Simulation summary

At the DFT-r2SCAN level, Li2BeH4 (Pna21) (no spin) shows a D_calc of 0.70 g/cc and a crystal binding energy relative to isolated atoms of 2.65 eV atom⁻¹.

According to r2SCAN, from the Fermi surface, Bi2Te3-type In2Te3 (R-3m) has a directionally averaged Drude plasma energy of 2.79 eV.

According to DFT-r2SCAN, Na2AgSb (#63) has an average volume per atom of 26 Å³/atom. In the lab, it shows a volume of 26.50 Å³/atom (diffraction).

According to r2SCAN with spin-orbit coupling, K3RhH4F10 (#2) has a valence-band-edge spin splitting calculated with r²SCAN of 0.000 meV, a Rashba parameter at the VBM (r2SCAN) of 0.00 eV Å, a CBM spin splitting (r2SCAN) of 0.000 meV, a Rashba parameter at the conduction band minimum (r2SCAN) of 0.00 eV Å and a valley splitting Δv of the valence band edge at the r²SCAN level of 0.000 meV.

At the DFT-r2SCAN level, Ni2InSb (#187) shows a net magnetization of 0.0 Bohr magnetons per atom.

At the DFT-PBEsol level, Cu3Zr5Te12 (#164) shows a net magnetization of 0.0 Bohr magnetons per atom.

According to DFT-HSE06, K2CeF6 (#189) has a calculated electronic band gap of 4.4 eV.

At the r2SCAN+rVV10 level, Tl2O (#164) shows an average volume per atom of 23 Å³/atom. When Tl2O (R-3m) is measured, the volume is 22.51 Å³/atom (diffraction).

According to DFT-HSE06, BaGa2As2O7 (#148) has a calculated electronic band gap of 5.5 eV.

According to r2SCAN+rVV10, Ba2Ag2I (R-3m) has an α_sol (flat surface) of 57 %, a −ε′/ε″ (1550 nm) of 0.00, a reflectance R at λ = 1550 nm of 46 % and a polarization contrast in reflectance at 1550 nm of 22 points.

At the DFT-r2SCAN level, Mg2B24C (#118) shows an electronic contribution to the dielectric constant of 7.82, a lowest zone-center optical phonon frequency of 140 cm⁻¹ and a frequency of the highest optical mode at the Γ point (LO–TO splitting included) of 1121 cm⁻¹.

According to DFT-r2SCAN, TlReO4 (Pnma) (remark: without LO-TO splitting) has a highest Γ-point phonon frequency of 994 cm⁻¹.